Within optPBE-vdW, C28H18N2O2 [P21/c] (at 4.5 GPa) is found to have a cell volume per atom of 8.0 Å³ per atom. In experiments on C28H18N2O2 (P21/c) at ambient pressure, the volume is 9.75 Å³/atom (296 K, diffraction).
SnGe₉Si₂ [P4̄m2] was studied in GFN1-xTB (tight binding), where its cell volume per atom equals 24.5 Å³ per atom.
silver hydrogen fluoride [P6₃/mmc] (+1.6% equibiaxial strain in (0001)) was studied in HISS, where its cell volume per atom equals 14.6 Å³ per atom.
Within HSE06, HfPtCuIn [F4̄3m] is found to have a cell volume per atom of 16.9 Å³ per atom.
UCuSb [P6₃/mmc] was studied in r2SCAN (remark: doubtful: this method may have relaxed the cell to another structure than the given one), where its cell volume per atom equals 20.4 Å³ per atom.
Within HISS, TaRuCu₄ [F4̄3m] is found to have a cell volume per atom of 12.6 Å³ per atom.
Mo3NbCN2 [Imm2] was studied in PET-OMat-S (machine-learned potential), where its cell volume per atom equals 11.4 Å³ per atom.
CeFeC₂ [Cc] was studied in PET-OMat-S (machine-learned potential), where its cell volume per atom equals 12.7 Å³ per atom.
Within MACE-MPA-0 (machine-learned potential), 2H-ScCuO₂ [P6₃/mmc] is found to have a cell volume per atom of 13.1 Å³ per atom. As measured, it has a volume of 12.79 Å³/atom (300 K, diffraction).
MnCo₅Ga₆ [Immm] was studied in r2SCAN (remark: doubtful), where its cell volume per atom equals 12.1 Å³ per atom.
C₈H₈N₂O₂ [C2/c] (P = 1.5 GPa) was studied in r2SCAN+D3(BJ), where its cell volume per atom equals 8.3 Å³ per atom. Measurements on C8H8N2O2 (C2/c) at ambient pressure find a volume of 9.64 Å³/atom (173 K, diffraction).
Within r2SCAN, lanthanum orthoarsenate [I4₁/amd] (-1% equibiaxial strain in (001)) is found to have a cell volume per atom of 14.8 Å³ per atom.